Computed values

When the Hf-Zn-Ga compound HfZn₃Ga₃ [R3̄m] (on the lattice of VZn3Ga3) is calculated with DFT-PBEsol, the calculated VBM–CBM gap is 0.0 eV. When LuGaCO [R3̄m] is calculated with DFT-PBEsol, the elastic stiffness constant C13 is 98.03 GPa, the elastic stiffness constant C33 is 272.6 GPa, the elastic stiffness constant C44 is 89.81 GPa, the polycrystalline Poisson's ratio ν (Hill average) is 0.239, the longitudinal wave speed cL in a polycrystal is 5.880 km/s and the transverse acoustic velocity vT in polycrystalline form is 3.443 km/s. When NaLiH₄O₂BrI [Pm] is calculated with DFT-r2SCAN, the highest Gamma-point phonon wavenumber of the calculated cell is 3577 cm⁻¹. When the Ta-Nb-Pt-Pd compound TaNbPt₂Pd₈ [C2/m] is calculated with DFT-PBEsol, the longitudinal wave speed cL in a polycrystal is 4.971 km/s, the transverse acoustic velocity vT in polycrystalline form is 2.547 km/s and the Debye temperature derived from elastic moduli is 344.8 K. We ran WC on YSbO₃ [R3m] and found that its calculated direct gap Eg,dir is 3.491 eV. When the Mg-Pd-Al compound Mg₅PdAl [P4/mmm] is calculated with PET-MAD-S 1.6 (machine-learned potential), the incompressibility is 51 GPa. We ran DFT (LDA) on In₄GaAsSb₄ [R3m] and found that its electronic density of states near the Fermi level (within about 0.2 eV) is 0.055 states/eV per atom. We ran HSE06+D3 on Hf3S5Te [R3] and found that its mean atomic volume is 25 A^3/atom. We ran MACE-MPA-0 (machine-learned potential) on LaNiSi [I41md] and found that its lowest Γ-point phonon frequency excluding acoustic modes (imaginary reported as negative) is 60.61 cm⁻¹. We ran DFT-PBEsol on LuScAs₂O₈ [I4̄] and found that its E_f is -2.4 eV atom⁻¹. In the lab, FeSi2 (P4/mmm) shows a volume of 12.47 Å³/atom (diffraction). We ran SCAN on FeSi2 [Fm-3m] and found that its mean atomic volume is 13 A^3/atom. We ran DFT-PBEsol on magnesium tantalum nitride (Mg₂TaN₃) [C2/c] and found that its incompressibility is 154 GPa.